Computed values

Formula & Symmetry & Case & Method & Remark & Result & lab value \\
\hline
trigonal Mo2 Nb1 S8 W1 & P3m1, #156 & neutral vacant Mo site (site 1 of 2), pure-element reservoirs, 36-atom supercell & LDA & doubtful: it includes the strain energy of another functional's geometry & E$_{f}$ 7.05 eV & - \\
orthorhombic Ge1 Pd1 Pt1 Si1 & Pmc2$_{1}$, #26 & neutral Pt self-interstitial, pure-element reservoirs, 32-atom supercell & PBEsol & - & E$_{f}$ 1.29 eV & - \\
geikielite (MgTiO$_{3}$) & R$\bar{3}$, #148 & (0001)-oriented surface, 18.7 Å slab & HSEsol & - & IP 5.19 eV & - \\
bcc K & - & (110)-oriented surface, 14.9 Å slab & WC & - & N(E) within ~0.2 eV of E$_{F}$ 0.898 states/eV per atom & - \\
As2Se3 & C2/m & - & HSE06 & - & computed VBM–CBM gap 0.91 eV & As2Se3 (amorphous): optical gap = 1.73 eV (optical absorption and reflectivity) \\
Ga1 P1 & - & - & PBE+D3 & doubtful: it includes the strain energy of another functional's geometry & formation energy -0.44 eV/atom & formation enthalpy = -102 kJ/mol (cubic) \\
Mo3 S2 Se1 Te3 & - & two-dimensional crystal & PBEsol & - & computed VBM–CBM gap 1.30 eV & - \\
rhombohedral Ge1 Sb2 Se1 Te3 & R3m, #160 & - & HSE06 & - & computed VBM–CBM gap 0.54 eV & - \\
bromellite (BeO) & - & (11$\bar{2}$0)-oriented surface, 10.8 Å slab & PBEsol & - & surface energy 1.59 J m⁻² & - \\
delta-TiH2 & Fm-3m & (111) surface, 12.8 Å film & LDA & - & N(E) within ~0.2 eV of E$_{F}$ 0.734 states/eV per atom & - \\
trigonal Mo1 P3 Ta1 W1 & P3m1, #156 & - & PBEsol & - & N(E) within ~0.4 eV of E$_{F}$ 0.403 states/eV per atom & - \\
trigonal Ru1 Si1 W1 & P31m, #157 & - & r2SCAN & - & lattice constant a 6.167 angstrom; c lattice constant 3.807 angstrom & - \\
orthorhombic Co1 Na1 O2 & Pmmn, #59 & (010)-oriented surface, 4.3 Å slab & PBEsol & - & work function 3.70 eV & - \\
PbI2 & P63mc & neutral I vacancy (site 1 of 4), 36-atom cell, Pb-rich & PBE+D3(BJ) & - & E$_{f}$ 1.34 eV & - \\
Al2FeCo3 & P-3m1 & - & PBEsol & - & formation energy -0.43 eV/atom & - \\
Al1 Cl3 & - & neutral Al antisite on the Cl site in a sheet, 32 atoms per supercell & r2SCAN & doubtful & IP 5.19 eV & - \\
monoclinic ordered Sn$_{0.5}$Ge$_{0.5}$SSe & Pm, #6 & - & MACE-MPA-0+D3(BJ) (machine-learned potential) & - & lowest ω$_{opt}$(Γ) (< 0 if imaginary) 69.06 cm^-1 & - \\
orthorhombic C5 Ta4 Zr1 & Immm, #71 & (010)-oriented surface, 4.5 Å slab & PBE & - & N(E) within ~0.2 eV of E$_{F}$ 0.450 states/eV per atom & - \\
Pt5NiGe3Si & Amm2 & Sn substituting for Ge (7-fold site), 1 in 9 & LDA & doubtful: it includes the strain energy of another functional's geometry & ΔE$_{sub}$ 0.29 eV & - \\
cubic Pd1 Se2 & Pa$\bar{3}$, #205 & (001)-oriented surface, 9.4 Å slab & PBE & - & work function 4.85 eV & Pd1 Se2 (puckered pentagonal layered, Pbca): work function = 4.88 eV (film, 20 layers, Kelvin probe force microscopy) \\
Mg2Zn2SiGeO8 & Imm2 & - & SevenNet-l3i5 (machine-learned potential) & - & G$_{H}$ 79.02 GPa; Hill-averaged Young's modulus 205.4 GPa; highest zone-center phonon frequency of the computed cell 759.4 cm^-1; MgZnSiO$_{4}$–MgZnGeO$_{4}$ mixing energy (Imma endmembers as reference) 3.527 meV/atom & - \\
Hg2GeO4 & Fddd & sheet, 2 layers & PBE+D3 & - & hole effective mass (harmonic mean over directions) 1.606 mₑ & - \\
rhombohedral La1 Rb1 S2 & R$\bar{3}$m, #166 & neutral La antisite on the Rb site, -2% biaxial strain in the (0001) plane, 28-atom supercell & PBE+D4 & - & largest atomic spin magnetic moment 0.000 Bohr magnetons & - \\
Ta1 W1 & - & slab cut parallel to the (010) plane, roughly 9 Å in thickness, a {110} face of the cubic parent, outermost tantalum substituted with niobium & PBEsol & - & work function 4.74 eV & - \\